{"compound": "rock salt CTa", "space_group": "#225", "system": "external pressure of 4 GPa", "observed": "CTa (B1, Fm-3m) at ambient pressure: C11 = 550 GPa (single crystal, neutron data), C12 = 150 GPa (single crystal, neutron data); CTa (Fm-3m) at ambient pressure: shear modulus = 216 GPa (room-temperature experiment of Brown et al. 1966), Young's modulus = 560 GPa", "method": "DFT (PBEsol)", "N(E) within ~0.2 eV of E_F [states/eV per atom]": 0.304, "mean Fermi velocity ⟨v_F⟩ [10⁵ m/s]": 9.919, "Voigt–Reuss–Hill shear modulus [GPa]": 235.6, "VRH Young's modulus [GPa]": 581.3, "c11 [GPa]": 812.3, "c12 [GPa]": 140.0}
{"compound": "HfMoSi", "space_group": "P3m1", "method": "DFT (PBEsol)", "B_0 [GPa]": 156}
{"compound": "Lu", "space_group": "#194", "observed": "bulk modulus = 47.6 GPa (hcp, 300 K)", "method": "DFT (PBEsol)", "B_0 [GPa]": 51}
{"compound": "rock salt CNb", "system": "+0.8% biaxial strain parallel to (001)", "observed": "unstrained CNb (Fm-3m): volume = 11.16 Å³/atom (diffraction)", "method": "PET-OMat-S (machine-learned potential)", "mean atomic volume [A^3/atom]": 11.6}